Computed values

r2SCAN+rVV10 run on orthorhombic tin selenide (Pnma) finished: formation energy = -0.48 eV atom⁻¹; vs measured: formation enthalpy -88.7 kJ/mol, or -0.46 eV/atom (298.15 K)
r2SCANh run on stannite-type copper cobalt tin sulfide finished: computed minimum direct band gap = 1.56 eV
RPBE run on L12 Pd3Sn finished: formation energy = -0.48 eV atom⁻¹
optB86b-vdW run on MnP-type nickel monosilicide finished: atomic volume = 12.1 Å³/atom; vs measured: volume 12.10 Å³/atom (diffraction)
revPBE run on B1 lead selenide (remark: of the electrons alone, at long wavelengths) finished: refr. index = 4.30, optical birefringence = 0.000; vs measured: refractive index 4.7
DFT (r2SCAN) run on strontium nitrate (Pa-3) finished: bulk modulus B = 37 GPa; vs measured: bulk modulus 33.66 GPa (293 K, from ultrasonic elastic constants)
DFT-PBE run on AgSbO3 (Fd-3m) finished: formation energy = -0.94 eV atom⁻¹
r2SCANh run on LuNiSi3 (Cmmm) finished: atomic volume = 15.6 Å³/atom
r2SCAN-L run on Heusler Ni2ZrAl finished: lattice constant a = 6.103 Å; vs measured: a = 6.12 Å
LC-ωPBE run on defect chalcopyrite HgGa2Se4 (I-4), on the r2SCAN+rVV10 structure finished: computed minimum direct band gap = 6.30 eV; vs measured: smallest direct gap 1.95 eV (thiogallate, 300 K, optical)
rev-vdW-DF2 run on rock-salt manganese(II) oxide (Fm-3m) finished: atomic volume = 10.6 Å³/atom; vs measured: volume 10.96 Å³/atom (diffraction)
HSEsol run on Pt2B (P63/mmc) finished: atomic volume = 12.4 Å³/atom
rev-vdW-DF2 run on rock-salt lanthanum monosulfide (Fm-3m) finished: lattice constant a = 5.850 Å; vs measured: a = 5.788 Å (diffraction)
optB88-vdW run on CsPbI2Br (Pnma) finished: lattice constant a = 9.080 Å, length of lattice vector b = 11.685 Å, length of lattice vector c = 8.483 Å
vdW-DF-cx run on Li2BeF4 (R-3) finished: formation energy = -3.16 eV atom⁻¹; vs measured: formation enthalpy -544.25 kcal/mol, or -3.3716 eV/atom (298 K)
DFT-PBE run on Nd3Ga3Ge2O10S3 (P-62c) finished: formation energy = -2.10 eV atom⁻¹